| formula | symmetry | experiment | functional | result |
|---|---|---|---|---|
| cobalt iron fluoride (CoFeF₆) | P2₁/c | - | PBE+U | theoretical bandgap 1.99 eV |
| manganese monotelluride (MnTe) | P6₃/m | MnTe (P63/mmc): formation enthalpy = -108.7 kJ/mol (powder, 298 K, EMF with liquid electrolyte) | PBEsol | formation energy -0.12 eV/atom |